[r2SCAN] ordered Ta0.5Nb0.5Mo5 in C2/m, monoclinic: average volume per atom = 16.0 Å^3/atom
[LDA] Cd3SnSe4 in I-42m, tetragonal: average volume per atom = 29.4 Å^3/atom
[PBEsol] RbK2TlBr4 in P2/m, monoclinic, +1.2% biaxial strain in the (001) plane (remark: without LO-TO splitting): highest phonon wavenumber at q = 0 (without LO–TO splitting) = 125 cm⁻¹
[r2SCAN+SOC] tantalum mononitride in P63/mmc, hexagonal: calculated electronic band gap = 0.00 eV [lab value: TaN (ε, hexagonal, P-62m): band gap 0 eV (a metal, no gap)]
[r2SCAN] CsTaOBr2Cl2 in C2: calculated electronic band gap = 2.78 eV
[PBEsol] Al3As2Sb in I-4m2, tetragonal: formation enthalpy = -0.30 eV per atom
[r2SCAN] YScIn2N4 in C2/m, monoclinic, +1.2% biaxial strain in the (001) plane: static k value = 55.1
[HSE06] CaAgGaAl2 in I4mm, tetragonal: lowest q = 0 optical phonon frequency ν_opt (minus sign if imaginary) = 110.2 cm⁻¹
[r2SCAN] HfTa2N in P4/nmm, tetragonal, at 2 GPa: average volume per atom = 15.0 Å^3/atom
[MACE-MPA-0 (machine-learned potential)] Ag2Al2Se2TeS in P1, triclinic: formation enthalpy = -0.58 eV per atom
[LDA] half-Heusler TiIrAs, at 4 GPa (remark: without LO-TO splitting): highest phonon wavenumber at q = 0 (without LO–TO splitting) = 264 cm⁻¹
[PBEsol] NaICl2 in C2/c, -1% biaxial strain in the (001) plane: calculated electronic band gap = 1.75 eV
[r2SCAN+D3(BJ)] HfPtSSe3 in Pm: lowest q = 0 optical phonon frequency ν_opt (minus sign if imaginary) = 66.75 cm⁻¹
[HSE06] MgCd3S3Se in P3m1, trigonal, at 1 GPa: a = 4.153 angstrom, c lattice constant = 13.51 angstrom, ρ_calc = 4.417 g cm⁻³, mean nearest-neighbor separation = 2.527 angstrom, shortest Mg–neighbor distance in the first coordination shell = 2.488 angstrom, largest Mg–ligand distance in the first coordination shell = 2.570 angstrom
[HISS+SOC] Pd7Cd in Fm-3m, cubic: calculated electronic band gap = 0.00 eV
[PBEsol] niggliite (PtSn), -1.5% biaxial strain in the (0001) plane: average volume per atom = 19.6 Å^3/atom [lab value: unstrained PtSn (P63/mmc): volume 19.81 Å³/atom (diffraction)]
[r2SCAN] CsLaTe2 in P63/mmc, hexagonal: m_h* (harmonic average over directions) = 0.695 m_0
[r2SCAN] MgSeO4 in I-4, +1.5% biaxial strain in the (001) plane, other dimensions held (remark: without LO-TO splitting): highest phonon wavenumber at q = 0 (without LO–TO splitting) = 919 cm⁻¹
[r2SCAN+D3(BJ)] ZrTiSe2Te2 in P3m1, trigonal: lowest q = 0 optical phonon frequency ν_opt (minus sign if imaginary) = 24.34 cm⁻¹
[HSE06+D3] MoCl6 in P-31m, trigonal, at 1.5 GPa: lowest q = 0 optical phonon frequency ν_opt (minus sign if imaginary) = 73.10 cm⁻¹
[PBEsol] GaInAsSb in P3m1, trigonal, +1.5% biaxial strain in the (11-20) plane: energy difference ΔE with respect to the unstrained lattice = 4.226 meV per atom, mean biaxial stress (tension positive) = 1.563 GPa
[HSE06+D3(BJ)] Hg2AsI2 in P-1, triclinic: calculated electronic band gap = 2.08 eV
[HSE06+D3(BJ)] HfSnPtSe6 in R3, rhombohedral, -1.2% biaxial strain in the (0001) plane: average volume per atom = 22.9 Å^3/atom
[r2SCAN] Cs2SrF4 in I4/mmm, tetragonal, -1% biaxial strain in the (001) plane: (001) out-of-plane strain = 0.592 %